Crystal; Symmetry; Functional; Remark; Result; experiment
RbCd(CO3)F; P-6c2; DFT-r2SCAN; -; "largest Pockels coefficient 2.49 pm/V; largest n3r 11.0 pm/V; largest n3r over the permittivity along the field 1.60 pm/V"; -
CaLaGa3S7; P21; DFT-r2SCAN; -; "electron Frohlich coupling 1.97; electron polaron binding 59 meV; electron polaron mass 0.91 m_e; hole Frohlich coupling 2.42; hole polaron binding 72 meV; hole polaron mass 1.5 m_e"; -
RbGd3F10; P63mc; DFT-r2SCAN; -; volume 15 Å³ per atom; volume 14.73 Å³/atom (293 K, diffraction)
Pr2Mn3Sb4S12; P-1; DFT-r2SCAN; "has imaginary modes; without LO-TO splitting"; highest zone-center phonon frequency 336 cm⁻¹; -